Compound & Symmetry & Case & Method & Remark & Result & experiment \\
\hline
CSi$_7$ & P$\bar{4}$m2 & - & GFN1-xTB (tight binding) & - & calculated band-gap energy 0.0 eV & - \\
CrCo6Sn & P4/mmm & - & rVV10 & doubtful & calculated band-gap energy 0.0 eV & - \\
TaNbW2 & Fm-3m & - & PET-MAD-S 1.6 (machine-learned potential) & - & formation enthalpy 0.0 eV per atom & - \\
Ti$_8$C$_2$N$_3$ & C2/m & -0.75% biaxial strain parallel to (001) & DFT-r2SCAN & - & volume per atom 12 A^3/atom & - \\
InB$_5$P$_3$As$_3$ & Cm & sheared by +1.5% between the [100] and [010] axes & DFT-PBEsol & - & near-Fermi-level density of states (DOS, window half-width ≈ 0.4 eV) 0.119 states/eV per atom; ΔE vs. the undeformed cell 0.824 meV atom⁻¹; τ 1.218 GPa & - \\
Ta$_5$Al & C2/m & under 9 GPa & MACE-MPA-0 (machine-learned potential) & - & volume per atom 17 A^3/atom & - \\
CuAl2Se4 & R-3m & - & DFT (LDA) & - & volume per atom 22 A^3/atom & - \\
Cs$_2$MnF$_2$Br$_4$ & I4/mmm & same cell size and shape as Cs$_2$MnF$_2$Cl$_4$ & GAM & - & total magnetic moment per atom 0.3 μB/atom & - \\
stannic selenide & P2$_1$/c & - & HSE06+D3 & - & ρ$_{calc}$ 4.652 g cm⁻³; average nearest-neighbor distance 2.537 Å; length of lattice vector a 6.714 Å; unit-cell edge length b 8.956 Å; lattice parameter c 6.719 Å; β angle of the conventional unit cell 102.1 degrees & SnSe2 (trigonal, P-3m1): density 6.01 g/cm³ \\
Cs$_2$Ca$_2$AsSb & P4mm & - & DFT-r2SCAN & - & Hill-averaged shear modulus G$_H$ 10.22 GPa; polycrystalline Young's modulus (Hill) 26.12 GPa; C11 42.04 GPa; C12 6.24 GPa; C13 12.67 GPa & - \\
CdMnS2 & Cm & - & MACE-MPA-0 (machine-learned potential) & - & volume per atom 24 A^3/atom & - \\
HfTiNb$_2$Si$_4$ & Pmmm & - & DFT-r2SCAN & - & ρ$_{calc}$ 6.874 g cm⁻³; average nearest-neighbor distance 2.601 Å; length of lattice vector a 3.628 Å; unit-cell edge length b 4.620 Å; lattice parameter c 7.559 Å; Nb-site bond length averaged over the 12 nearest neighbours 2.847 Å & - \\
AgMnSe$_2$ & R3m & - & SevenNet-l3i5 (machine-learned potential) & - & volume per atom 23 A^3/atom & - \\
Sc3As2Se & P63/mmc & - & DFT-PBEsol & - & volume per atom 20 A^3/atom & - \\
ordered Sn$_{0.1875}$Si$_{0.8125}$ & R3m & - & vdW-DF & doubtful: it includes the strain energy of another functional's geometry & formation enthalpy 0.2 eV per atom & - \\
Cu$_4$AlGa$_3$Te$_8$ & P1 & - & DFT-PBEsol & - & formation enthalpy -0.2 eV per atom & - \\
post-aragonite calcium carbonate & - & under 4 GPa & DFT-PBEsol & - & calculated band-gap energy 4.3 eV & - \\
ordered Sn$_{0.6}$Si$_{0.4}$ & R3m & +1.6% axial strain along [11$\bar{2}$0] at fixed cross-section & GFN1-xTB (tight binding) & - & ΔE vs. the undeformed cell 2.162 meV atom⁻¹; uniaxial stress (+ tensile, − compressive) 1.487 GPa & - \\
MnSn6 & Cmcm & - & r2SCAN+rVV10 & doubtful: it includes the strain energy of another functional's geometry & formation enthalpy 0.2 eV per atom & - \\
Pb$_4$Sn$_2$S$_3$Se$_3$ & Cm & -1.5% biaxial strain parallel to (100) & DFT-HSE06 & - & distance from selenium to the furthest atom in its first coordination sphere 3.248 Å; out-of-plane strain normal to (100) 1.595 % & - \\
thortveitite (scandium pyrosilicate) & C2/m & under 2.5 GPa & DFT-r2SCAN & - & directional harmonic mean hole mass ⟨1/m$_h$*⟩⁻¹ 2.950 m₀ & - \\
CaIn$_2$As & P4/mmm & - & DFT-PBEsol & - & volume per atom 24 A^3/atom & - \\
WPdNi$_2$Ge$_2$ & P4mm & - & DFT-r2SCAN & - & length of lattice vector a 3.614 Å; lattice parameter c 6.228 Å; ρ$_{calc}$ 11.29 g cm⁻³; average nearest-neighbor distance 2.421 Å & - \\
barium hexafluoroplumbate(IV) & R$\bar{3}$ & - & DSH & - & calculated lowest direct band-gap energy E$_{dir}$ 8.243 eV & - \\
Eu2H3Cl & P-3m1 & +1.6% biaxial strain in the (0001) plane & HISS & - & calculated band-gap energy 1.9 eV & - \\
MgInSnSb & P4mm & -1.5% [001] uniaxial strain & DFT-PBEsol & - & calculated band-gap energy 0.0 eV & - \\
RuPt & P4/mmm & - & DFT (LDA) & - & volume per atom 14 A^3/atom & - \\
Ag$_2$Au$_6$InSb & C2 & - & HISS & - & volume per atom 19 A^3/atom & - \\
wurtzite manganese monotelluride & P6$_3$mc & - & SevenNet-0 (machine-learned potential) & not the ground state & volume per atom 32 A^3/atom & MnTe (P63/mmc): volume 25.08 Å³/atom (diffraction) \\
Rb$_2$AgNbO$_4$ & I$\bar{4}$2m & same cell size and shape as Rb$_2$KNbO$_4$ & DFT-PBEsol & - & average nearest-neighbor distance 2.183 Å; Ag-site bond length averaged over the 4 nearest neighbours 2.640 Å & - \\
Nb$_4$P$_5$ & I4/m & +1% biaxial strain parallel to (001) & PET-OMat-S (machine-learned potential) & - & volume per atom 18 A^3/atom & - \\
NiPtCuAl$_3$ & Pmm2 & under 7.5 GPa & HSEsol & - & near-Fermi-level density of states (DOS, window half-width ≈ 0.2 eV) 0.268 states/eV per atom & - \\